Simulation summary

CdCl2-type NiI2, cell and atomic positions from r²SCAN+U+rVV10 / r²SCAN+U+rVV10 with independent particles and HSE06's gap, where absorption reaches 1 per μm (remark: by direct transitions alone, 0.37 eV above the indirect gap) / computed optical gap 2.73 eV [measured: optical gap = 1.25 eV (charge-transfer gap)]
CdSiP2 (I-42d), on the r2SCAN structure / r²SCAN with independent particles and HSE06's gap, where absorption reaches 1 per μm / computed optical gap 2.69 eV [measured: band gap = 2.2 eV (chalcopyrite, 0 K)]
In4Te3 (Pnnm), on the r2SCAN+rVV10 structure / G0W0 and the Wannier-Mott model, for the lowest exciton, which may be dark or indirect (remark: with the binding by the Wannier–Mott model) / computed optical gap 0.56 eV [measured: band gap = 0.48 eV]
monoclinic RbAuCl4 (C2/c, no. 15), lattice parameters and atomic positions from r2SCAN+rVV10 / G0W0 and the Bethe-Salpeter equation, for the lowest exciton, which may be dark or indirect / computed optical gap 2.42 eV [measured: optical gap = 2.37 eV (layered ABX4 type, monoclinic, powder absorption spectroscopy)]
monoclinic Zn2P2S6 (C2/m, no. 12), lattice parameters and atomic positions from r2SCAN+rVV10 / r²SCAN+rVV10 with independent particles and HSE06's gap, where absorption reaches 1 per μm (remark: by direct transitions alone, 0.46 eV above the indirect gap) / computed optical gap 3.64 eV [measured: band gap = 3.5 eV]
tetragonal Ag3CuS2 (I41/amd, no. 141), geometry optimized with r2SCAN / G0W0 and the Wannier-Mott model, for the lowest exciton, which may be dark or indirect (remark: with the binding by the Wannier–Mott model) / computed optical gap 0.89 eV [measured: band gap = 1.05 eV (tetragonal, 298 K, direct, approximate value)]
trigonal CsTa3O6(SeO3)2 (P-3m1, no. 164), geometry optimized with r2SCAN / r²SCAN with independent particles and HSE06's gap, where absorption reaches 1 per μm / computed optical gap 4.66 eV
monoclinic KInSe2 (C2/c, no. 15), lattice parameters and atomic positions from r2SCAN+rVV10 / G0W0 and the Wannier-Mott model, for the lowest exciton, which may be dark or indirect (remark: with the binding by the Wannier–Mott model) / computed optical gap 3.02 eV [measured: KInSe2 (C2/c): band gap = 2.71 eV (film, UV/visible spectroscopy)]
zinc-blende ZnS, geometry optimized with r2SCAN / r²SCAN with independent particles and r²SCAN's gap, where absorption reaches 1 per μm / computed optical gap 2.73 eV [measured: band gap = 3.68 eV (zincblende, 300 K)]
delta-Y2S3, geometry optimized with r2SCAN / r²SCAN with independent particles and HSE06's gap, where absorption reaches 1 per μm / computed optical gap 3.10 eV [measured: band gap = 2.58 eV (monoclinic)]
orthorhombic BiPS4 (Ibca, no. 73), lattice parameters and atomic positions from r2SCAN+rVV10 / r²SCAN+rVV10 with independent particles and HSE06's gap, where absorption reaches 1 per μm / computed optical gap 2.45 eV
tetragonal LiBa4Ga5Se12 (P-421c, no. 114), lattice parameters and atomic positions from r2SCAN+rVV10 / G0W0 and the Wannier-Mott model, for the lowest exciton, which may be dark or indirect (remark: with the binding by the Wannier–Mott model) / computed optical gap 3.37 eV
orthorhombic Ba2GdInTe5 (Cmc21, no. 36), lattice parameters and atomic positions from r2SCAN+rVV10 / r²SCAN+rVV10 with independent particles and HSE06's gap, where absorption reaches 1 per μm / computed optical gap 1.51 eV
Tl2TeI6 (P21/c), on the r2SCAN+rVV10 structure / r²SCAN+rVV10 with independent particles and HSE06's gap, where absorption reaches 1 per μm (remark: by direct transitions alone, 0.14 eV above the indirect gap) / computed optical gap 2.20 eV [measured: optical gap = 1.47 eV (optical)]
zinc-blende ZnSe (F-43m), on the r2SCAN structure / r²SCAN with independent particles and G0W0's gap, where absorption reaches 1 per μm / computed optical gap 2.78 eV [measured: band gap = 2.69 eV]
cadmium thiogallate (CdGa2S4), geometry optimized with r2SCAN / G0W0 and the Wannier-Mott model, for the lowest exciton, which may be dark or indirect (remark: with the binding by the Wannier–Mott model) / computed optical gap 3.63 eV [measured: band gap = 3.44 eV (298 K, direct; nature of gap disputed, absorption)]
CsLaP4O12 (P21), on the r2SCAN structure / G0W0 and the Bethe-Salpeter equation, for the lowest exciton, which may be dark or indirect / computed optical gap 8.01 eV
orthorhombic BaLa2In2Se7 (Pbam, no. 55), lattice parameters and atomic positions from r2SCAN+rVV10 / G0W0 and the Wannier-Mott model, for the lowest exciton, which may be dark or indirect (remark: with the binding by the Wannier–Mott model) / computed optical gap 1.85 eV
tetragonal Cs2Hg6S7 (P42nm, no. 102), lattice parameters and atomic positions from r2SCAN+rVV10 / r²SCAN+rVV10 with independent particles and HSE06's gap, where absorption reaches 1 per μm / computed optical gap 1.58 eV [measured: band gap = 1.63 eV (tetragonal)]
trigonal ZrSeS (P3m1, no. 156), lattice parameters and atomic positions from r2SCAN+rVV10 / r²SCAN+rVV10 with independent particles and HSE06's gap, where absorption reaches 1 per μm (remark: by direct transitions alone, 0.73 eV above the indirect gap) / computed optical gap 2.05 eV [measured: ZrSeS (alloy, P-3m1): band gap = 1.32 eV (optical absorption)]
La4FeSb2S10 (Pbcm), on the HSE06 structure / r²SCAN with independent particles and HSE06's gap, where absorption reaches 1 per μm / computed optical gap 2.12 eV [measured: La4FeSb2S10 (phase not stated): optical gap = 1.0 eV]
Sr-åkermanite (Sr2MgSi2O7) (P-421m), on the r2SCAN structure / G0W0 and the Bethe-Salpeter equation, for the lowest exciton, which may be dark or indirect (remark: estimated for the indirect exciton, with the direct one at 7.21 eV) / computed optical gap 6.88 eV [measured: optical gap = 7.29 eV (powder, 10 K, host exciton peak in synchrotron VUV excitation spectrum)]
orthorhombic CaTaO2N (Pmc21, no. 26), geometry optimized with r2SCAN / r²SCAN with independent particles and HSE06's gap, where absorption reaches 1 per μm (remark: by direct transitions alone, 0.27 eV above the indirect gap) / computed optical gap 2.95 eV [measured: CaTaO2N (perovskite, Pnma): band gap = 2.4 eV]
rock-salt BaTe, lattice parameters and atomic positions from r2SCAN+rVV10 / r²SCAN+rVV10 with independent particles and HSE06's gap, where absorption reaches 1 per μm (remark: by direct transitions alone, 0.41 eV above the indirect gap) / computed optical gap 2.71 eV
wurtzite BeO, geometry optimized with r2SCAN / G0W0 and the Bethe-Salpeter equation, for the lowest exciton, which may be dark or indirect / computed optical gap 10.47 eV [measured: band gap = 10.6 eV]
monoclinic KBaB5O9 (P21/c, no. 14), geometry optimized with r2SCAN / G0W0 and the Bethe-Salpeter equation, for the lowest exciton, which may be dark or indirect / computed optical gap 6.78 eV
zinc-blende BeTe, geometry optimized with r2SCAN / G0W0 and the Wannier-Mott model, for the lowest exciton, which may be dark or indirect (remark: estimated for the indirect exciton, with the direct one at 5.02 eV, and with the binding by the Wannier–Mott model) / computed optical gap 3.21 eV [measured: band gap = 2.8 eV (indirect)]
B1 PbTe, lattice parameters and atomic positions from r2SCAN+rVV10 / r²SCAN+rVV10 with independent particles and G0W0's gap, where absorption reaches 1 per μm / computed optical gap 1.46 eV [measured: band gap = 0.31 eV (direct)]
tetragonal CuB2O4 (I-42d, no. 122), geometry optimized with r2SCAN / r²SCAN with independent particles and HSE06's gap, where absorption reaches 1 per μm / computed optical gap 3.87 eV [measured: band gap = 4.0 eV (tetragonal, single crystal, optical absorption)]
KEuPSe4 (P21/m), on the r2SCAN+rVV10 structure / r²SCAN+rVV10 with independent particles and HSE06's gap, where absorption reaches 1 per μm / computed optical gap 1.62 eV [measured: band gap = 1.88 eV]
rhombohedral LiBaB9O15 (R-3c, no. 167), geometry optimized with r2SCAN / G0W0 and the Bethe-Salpeter equation, for the lowest exciton, which may be dark or indirect / computed optical gap 7.89 eV
Rb2CuVS4 (Fddd), on the r2SCAN+rVV10 structure / G0W0 and the Bethe-Salpeter equation, for the lowest exciton, which may be dark or indirect (remark: estimated for the indirect exciton, with the direct one at 1.58 eV) / computed optical gap 1.32 eV